DFT results

We ran DFT-r2SCAN on In3Ga2AlP6 in P3m1 (remark: without LO-TO splitting) and found that its highest zone-center phonon frequency is 447 cm⁻¹.

When SrLaAg2Ga2 in P-3m1 is calculated with HSE12 (remark: doubtful: it relaxed to a cell whose proportions differ from the given one's by over 8%; without LO-TO splitting), the highest zone-center phonon frequency is 155 cm⁻¹.

When orthorhombic Hf-Ga-Al compound HfGaAl in Imma is calculated with DFT-PBEsol (remark: without LO-TO splitting), the highest zone-center phonon frequency is 456 cm⁻¹.

We ran DFT-PBEsol on rhombohedral CsSnSb (cesium tin antimonide) in R3m (remark: without LO-TO splitting) and found that its highest zone-center phonon frequency is 168 cm⁻¹.

We ran rVV10 on β-GaSe in P6₃/mmc (uniaxial [11̄00] strain of +0.75%) (remark: without LO-TO splitting) and found that its highest zone-center phonon frequency is 287 cm⁻¹. In the lab, unstrained GaSe (hexagonal layered (beta), P63/mmc) shows a highest zone-centre phonon of 306.4 cm⁻¹ (single crystal, Raman scattering).

When orthorhombic Mo-Ni compound MoNi₅ in Cmmm is calculated with DFT-r2SCAN (remark: without LO-TO splitting), the highest zone-center phonon frequency is 271 cm⁻¹.

When In3P2Sb in I-4m2 is calculated with DFT-PBEsol (remark: without LO-TO splitting), the highest zone-center phonon frequency is 300 cm⁻¹. Experiment gives In3P2Sb (alloy, F-43m) a highest zone-centre phonon of 295 cm⁻¹ (film, room-temperature Raman scattering).

We ran DFT-r2SCAN on trigonal Pd₉InSb₂ (palladium indium antimonide) in P3̄m1 (remark: without LO-TO splitting) and found that its highest zone-center phonon frequency is 196 cm⁻¹.

When trigonal Bi₄S₃Sb₂ in P3̄m1 (ε_biax = +1.5% in the (0001) plane) is calculated with PET-OMat-S+D3(BJ) (machine-learned potential) (remark: without LO-TO splitting), the highest zone-center phonon frequency is 204 cm⁻¹.

We ran DFT-r2SCAN on cubic NaSrAlH₆ (sodium strontium aluminum hydride) in F4̄3m (+4.5% shear deformation between [001] and [110]) (remark: without LO-TO splitting) and found that its highest zone-center phonon frequency is 1586 cm⁻¹.

We ran DFT (LDA) on orthorhombic CSe₂ in Cmce (remark: doubtful: it relaxed to a cell whose proportions differ from the given one's by over 8%; without LO-TO splitting) and found that its highest zone-center phonon frequency is 1293 cm⁻¹.

We ran DFT-PBEsol on Cd3Zn2Se2Te3 in Imm2 (remark: without LO-TO splitting) and found that its highest zone-center phonon frequency is 196 cm⁻¹.